Calculated properties

Within DFT-PBEsol, a Si-on-W substitution in tetragonal WO3 (P4/nmm) (1-in-8 replacement) is found to have a calculated largest gap near EF of 0.891 eV and a calculated highest occupied to lowest unoccupied eigenvalue gap of 0.000 eV. Experiment gives undoped WO3 (P21/c) a band gap of 2.76 eV.
Within DFT-r2SCAN, monoclinic ordered In0.125Ga0.875P0.75Sb0.25 (Pm) is found to have a calculated largest gap near EF of 0.748 eV and a calculated highest occupied to lowest unoccupied eigenvalue gap of 0.748 eV.
orthorhombic ZrSSe (Pnma) was studied in DFT-PBEsol, where its calculated largest gap near EF equals 0.605 eV and its calculated highest occupied to lowest unoccupied eigenvalue gap equals 0.605 eV. As measured, ZrSSe (alloy, P-3m1) has a band gap of 1.32 eV (optical absorption).
A Ni-on-Fe substitution in monoclinic H2FePO5 (C2/c) (1-in-4 replacement) was studied in HSE12 (remark: not the ground state), where its calculated largest gap near EF equals 2.868 eV, its calculated highest occupied to lowest unoccupied eigenvalue gap equals 2.868 eV, its cell spin magnetic moment equals 16 Bohr magnetons and its maximum local spin moment equals 4.228 Bohr magnetons.